How well do first-principles methods describe NO2 (Im-3)?

### Highest zone-center phonon (calculated without LO-TO splitting)
| source | value | notes |
|---|---|---|
| LDA | 1811 cm⁻¹ | calculated |
| HSE06+D3 | 1935 cm⁻¹ | calculated |
| PET-MAD-S 1.6+D3(BJ) (machine-learned potential) | 1783 cm⁻¹ | calculated |
| experiment | 1724 cm⁻¹ | Raman |

### Volume
| source | value | notes |
|---|---|---|
| LDA | 10.8 Å³/atom | calculated |
| PET-MAD-S 1.6+D3(BJ) (machine-learned potential) | 12.83 Å³/atom | calculated |
| experiment | 12.94 Å³/atom | 100 K, diffraction |

### Density
| source | value | notes |
|---|---|---|
| HSE06+D3 | 1.907 g/cm³ | calculated |
| experiment | 1.979 g/cm³ | solid, 78 K |